Crystal, Symmetry, System, Method, Theoretical band-gap energy [eV], measured
SrTe, Fm-3m, on the lattice of BaTe, PBEsol0, 3.36, unstrained SrTe (Fm-3m): smallest direct gap 3.6 eV (optical spectroscopy)